DFT results

[DFT (LDA)] CaMgNH in I4_1md, +1.5% biaxial strain in the (100) plane: cell volume per atom = 13.3 Å³ per atom
[DFT (PBE)] LiMgPtSn in F-43m: elastic stiffness c44 = 70.02 GPa, ν (Hill average) = 0.294, longitudinal wave velocity of the polycrystalline aggregate = 4.187 km s⁻¹, transverse wave speed cT in a polycrystalline solid = 2.260 km s⁻¹, elastic-constant Debye temperature TD = 290.3 K
[DFT (r2SCAN)] PdNiGe2 in Pmc2_1, -1.5% biaxial strain in the (001) plane: distance from Ge to its farthest first-shell neighbor = 2.889 angstrom, lattice strain Δd/d0 of the (001) planes = 1.788 %
[PBE+D3(BJ)] Sn5SSe9 in P3m1: reciprocal of the direction-averaged inverse hole effective mass = 0.665 m₀
[BLYP] YCuSe2 in P2_1/c (remark: doubtful: it includes the strain energy of another functional's geometry): heat of formation = -1.18 eV per atom
[SevenNet-0 (machine-learned potential)] Y3TaO7 in Cmme: heat of formation = -3.18 eV per atom
[PW91] NiSi in Fm-3m (remark: doubtful: it includes the strain energy of another functional's geometry): energy difference ΔE with respect to the Pmmn phase = 446.7 meV/atom
[DFT (PBE)] HfZr3O8 in Amm2, at 15 GPa: electron effective mass = 0.79 m₀
[WC] CuAl2-type CrSb2 in I4/mcm, spins alternating (100) planes: net magnetization = 0.00 μB/atom [experiment: CrSb2 (I4/mcm): saturation moment per atom 0.4 μB (saturation moment)]
[r²SCAN+D3(BJ)] zinc blende BN: cell volume per atom = 5.9 Å³ per atom [experiment: volume 5.91 Å³/atom (diffraction)]
[DFT (PBEsol)] InS, sheet, on the lattice of InSe: ionization potential (IP) = 6.17 eV
[DFT (LDA)] In6GaAs7 in R3m, +0.5% biaxial strain in the (0001) plane: cell volume per atom = 27.1 Å³ per atom
[PBE+D3(BJ)] SnSi4C5 in R3m, +1.5% biaxial strain in the (10-10) plane, other dimensions held: calculated band-gap energy = 0.63 eV
[DFT (LDA)] Ga2PAs in Cm, -3% biaxial strain in the (100) plane, other dimensions held: calculated band-gap energy = 0.87 eV [experiment: unstrained Ga2PAs (alloy, F-43m): band gap 2.0 eV (300 K)]
[DFT (PBE)] Fe3Co2Pt in P2/m, +1.5% biaxial strain in the (001) plane: a-axis length = 2.628 angstrom, cell parameter along the b axis = 3.890 angstrom, cell parameter along the c axis = 7.466 angstrom, density = 10.57 g/cc, mean distance to the closest neighbouring atom = 2.455 angstrom, shortest Pt–neighbor distance in the first coordination shell = 2.603 angstrom
[DFT (r2SCAN)] NaCl-type LiH: heat of formation = -0.49 eV per atom [experiment: formation enthalpy -90.8 kJ/mol (rock-salt, 298 K)]
[DFT (PBE)] MnAl2TiO6 in R3: max. atomic spin moment ms = 4.717 μB
[DFT (r2SCAN)] NaSn2As2 in R-3m, -1.2% uniaxial strain along [1-100]: density of states within about 0.2 eV of the Fermi energy = 0.279 states/eV per atom
[DFT (LDA)] ZrSnSe4 in P2/m: Fermi-level density of states = 0.269 states/eV per atom
[DFT (PBE)] LiPbN in P4_2/mmc, at 1.5 GPa: a-axis length = 3.823 angstrom, cell parameter along the c axis = 6.935 angstrom, density = 7.474 g/cc, mean distance to the closest neighbouring atom = 2.135 angstrom, shortest Pb–neighbor distance in the first coordination shell = 2.581 angstrom, distance from Pb to its farthest first-shell neighbor = 2.581 angstrom
[CHGNet 0.3.0 (machine-learned potential)] VNbO4 in Cmmm, +1% biaxial strain in the (010) plane: cell volume per atom = 11.7 Å³ per atom
[r²SCAN+rVV10] TiMoSSe3 in P3m1, on the lattice of WMoSSe3 (remark: doubtful): density of states within about 0.2 eV of the Fermi energy = 0.197 states/eV per atom
[PBE+D3(BJ)] TeSe5 in C2, C2 order with 17% unlike pairs: density = 5.647 g/cc, mean distance to the closest neighbouring atom = 2.500 angstrom, a-axis length = 14.19 angstrom, cell parameter along the b axis = 8.229 angstrom, cell parameter along the c axis = 5.263 angstrom, conventional unit cell angle β = 90.35 deg
[hybrid DFT (HSE06)] Mg3SSeTe in P3m1: calculated band-gap energy = 2.29 eV
[PW91] HfTaNbC3 in P-3m1, P-3m1 order with 33% unlike pairs (remark: doubtful: it includes the strain energy of another functional's geometry): energy relative to the ordered P3m1 structure = 3.577 meV/atom
[DFT (PBE)] Zr2MoSnTe8 in P2/m: density = 6.278 g/cc, mean distance to the closest neighbouring atom = 2.838 angstrom, a-axis length = 6.694 angstrom, cell parameter along the b axis = 8.193 angstrom, cell parameter along the c axis = 6.842 angstrom, conventional unit cell angle β = 91.60 deg
[PET-MAD-S 1.6 (machine-learned potential)] PbSn5C6 in P3m1: arithmetic mean of the Voigt and Reuss shear moduli = 80.55 GPa, VRH Young's modulus = 197.6 GPa, elastic stiffness c11 = 239.0 GPa, elastic stiffness c12 = 79.26 GPa, elastic stiffness c13 = 45.00 GPa, elastic stiffness c33 = 267.1 GPa
[MACE-MPA-0 (machine-learned potential)] WMoC in Pnc2, +3% uniaxial strain along [100]: cell volume per atom = 12.7 Å³ per atom
[hybrid DFT (HSE06)] Hf2ZrTiO8 in P2: calculated band-gap energy = 4.50 eV
[PBE+D3] Cs4SnPI3 in P-6m2, +0.5% uniaxial strain along [0001]: cell volume per atom = 59.2 Å³ per atom
[DFT (PBE)] LaYNb2O8 in C2 (remark: doubtful): reciprocal of the direction-averaged inverse hole effective mass = 1.808 m₀
[rev-vdW-DF2] ZrPt2Se6 in P-3m1, -1.2% biaxial strain in the (0001) plane: a-axis length = 3.715 angstrom, cell parameter along the c axis = 16.59 angstrom, density = 7.999 g/cc, mean distance to the closest neighbouring atom = 2.578 angstrom, shortest Pt–neighbor distance in the first coordination shell = 2.518 angstrom, distance from Pt to its farthest first-shell neighbor = 2.527 angstrom